First-principles data

* MgPtO3 [R3c], temperature: 500, grain: 100: r²SCAN LTC in the direction of easiest heat flow at 500 K from the phonon Boltzmann equation at the r2SCAN level 23.10 W m⁻¹ K⁻¹, average LTC at 500 K excluding isotope scattering, from r2SCAN Boltzmann transport calculations 20.32 W m⁻¹ K⁻¹, proportion of heat-carrying phonon scattering due to four-phonon interactions in an r2SCAN BTE calculation at 500 K 4.8 %, phonon mean free path at which the normalized cumulative κ_L reaches 0.5 (BTE with r2SCAN, T = 500 K) 62.6 nm, κ_L along a at 500 K (BTE, r2SCAN) 18.65 W m⁻¹ K⁻¹, component of the lattice thermal conductivity tensor along b at 500 K (DFT-r2SCAN, BTE) 18.65 W m⁻¹ K⁻¹
* LaCrOS2 [Pnma]: r²SCAN site magnetic moment (max.) 2.42 μ_B, magnetic polarization J 0.40 T, energy by which FM order is favored over the best competing order 1 meV per magnetic atom
* Cu9Sc5Se12 [Cm]: r2SCAN+rVV10 ΔE_f -1.00 eV/atom
* BAsO3 [P212121]: r²SCAN total magnetic moment per atom 0.00 Bohr magnetons per atom
* CsHg2AlTe4 [P3121], temperature: 300: Boltzmann equation in r2SCAN isotropic average of the lattice thermal conductivity tensor at room temperature (Boltzmann transport, r2SCAN meta-GGA) 0.35 W m⁻¹ K⁻¹, lowest principal lattice thermal conductivity at room temperature from the phonon Boltzmann equation with r2SCAN force constants 0.18 W m⁻¹ K⁻¹, ratio of largest to smallest principal lattice thermal conductivity at room temperature from the phonon Boltzmann equation at the r²SCAN level 2.37, mean fractional phonon linewidth ⟨Γ/ω⟩ at room temperature from r²SCAN 3.6 %, relative coherence contribution to the lattice thermal conductivity at room temperature (r2SCAN) 32 %
* Pt2HfS6 [P3m1]: r2SCAN+rVV10 ΔE_f -0.89 eV/atom
* Ag3CuSi2Te6 [P1]: strained cells' levels (r2SCAN, without spin-orbit coupling) DP constant for holes 2.2 eV
* MnAlSi [I4mm]: r²SCAN shear modulus μ 154 GPa, Young's modulus 363 GPa
* Al2B5 [C2/m]: r²SCAN ΔE_f -0.04 eV/atom
* (101)-oriented Y8Pt8O27 surface [Pmm2]: r²SCAN (remark: may be polar) γ_surf 1.63 J m-2
* NiPtS2Br2 [P-3m1]: r2SCAN+rVV10 K_0 40 GPa
* (321)-oriented Nb6IrSi surface [Pm-3]: r²SCAN work function φ 3.84 eV
* (010)-oriented Lu3GeS2 surface [Immm]: r²SCAN γ_surf 0.83 J m-2
* ScTi2Ru3 [P4/mmm]: r²SCAN ΔE_f -0.78 eV/atom
* YAgO2 [I41/amd]: r²SCAN mean atomic volume 14.3 A^3/atom
* VOF3 [Cmcm]: r2SCAN+U+rVV10 total magnetic moment per atom 0.00 Bohr magnetons per atom
* MnAlAsO6 [P312]: r2SCAN+U total magnetic moment per atom 0.00 Bohr magnetons per atom
* ordered Mg0.5Zn0.5O [P3m1], temperature: 300: Boltzmann equation in the hybrid HSE06 orientationally averaged κ_ph at room temperature from the BTE with HSE06 force constants 49.27 W m⁻¹ K⁻¹, lattice thermal conductivity along the least conductive direction at room temperature (BTE, HSE06) 38.64 W m⁻¹ K⁻¹, HSE06 Boltzmann-transport lattice thermal conductivity anisotropy (highest/lowest direction) at room temperature 1.41, mean relative phonon linewidth at room temperature (BTE, HSE06) 0.84 %, wave-like tunneling fraction of κ_L at room temperature from the Boltzmann transport equation with HSE06 0.22 %
* Rh3AlBi2 [P63/mcm], spin-orbit: if heavy: the bands' velocities (r2SCAN, with PBEsol's spin-orbit correction) Drude plasma energy at the r2SCAN level, with any correction for the spin-orbit interaction 3.69 eV
* Ta8O [I4/mmm]: r2SCAN, intrinsic part, bands filled at 300 K r2SCAN SHC -520 ħ/e S/cm, σ_SH (r2SCAN, spin ∥ spin current) 20 ħ/e S/cm
* SrScInO4 [Pmc21]: HSE computed energy gap 4.77 eV
* CdZnHf2N4 [R3m]: HSE computed energy gap 2.50 eV
* (0001)-oriented TlBiTe2 surface [R-3m]: r2SCAN+rVV10 γ_surf 0.33 J m-2
* MgMoO4 [P21/c]: r2SCAN+U mean atomic volume 16.1 A^3/atom; vs experiment: MgMoO4 (C2/m): volume 13.23 Å³/atom (293 K, diffraction)